Calculated properties

Task: estimate the r2SCAN result for tetragonal Th<sub>2</sub>SbN<sub>2</sub> in No. 139.
Answer: volume per atom 22.8 Å3/atom
In the lab, Th2SbN2 (I4/mmm) shows a volume of 22.25 Å³/atom (diffraction).

Task: estimate the r2SCAN result for orthorhombic ordered Mg<sub>0.8</sub>Hg<sub>0.2</sub>S in No. 36.
Answer: theoretical band gap E<sub>g</sub> 2.77 eV

Q: What does r2SCAN+rVV10 give for the (001) facet of orthorhombic barium thiosilicate in No. 62?
A: The surface energy is 0.39 J/m².

Task: estimate the r2SCAN+rVV10 result for BiTaO4 in P-1.
Answer: magnetic moment 0.00 μB/atom